DFT results

At the r2SCAN level, Ir3Ru2NiBa3As6 in F222, #22 (under biaxial strain of -1.2% in the (100) plane) shows a DOS near EF (about ±0.4 eV) of 0.531 states/eV per atom, an E_strained − E_unstrained of 3.109 meV/atom and an average in-plane stress (σxx + σyy)/2 (tensile > 0) of -2.064 GPa.
According to TM, hexagonal Mn5Ge3 in P63/mcm, #193 has a DOS near EF (about ±0.4 eV) of 0.611 states/eV per atom, a spin polarization P close to the Fermi level of -15.80 % and a maximum atom-resolved spin moment of 3.090 μB. Experimentally, it has an ordered moment of 2.35 μB (hexagonal Mn5Si3-type (D8_8), powder, for Mn, 50 K, vibrating sample magnetometry).
At the PBEsol+SOC level, Ga5Fe10Si in Immm, #71 shows a DOS near EF (about ±0.4 eV) of 0.964 states/eV per atom, a maximum atom-resolved spin moment of 2.485 μB and a magnitude of the largest atomic orbital magnetic moment of 0.064 μB.
According to r²SCAN+rVV10, C12H36Br2P4Tc in I-42m, #121 (under 2 GPa) has a DOS near EF (about ±0.4 eV) of 0.051 states/eV per atom, a spin polarization P close to the Fermi level of -99.05 % and a maximum atom-resolved spin moment of 0.810 μB.